First-principles data

S-MgCuAl2 (001), slab thickness = 7.0 Å by r2SCAN → surface energy γ 1.6 J/m^2
alpha-SnO (P4/nmm), sheet, 5 layers by LDA (remark: doubtful) → E_vac − E_F 4.2 eV; vs experiment: SnO (P4/nmm): work function = 5.2 eV (film)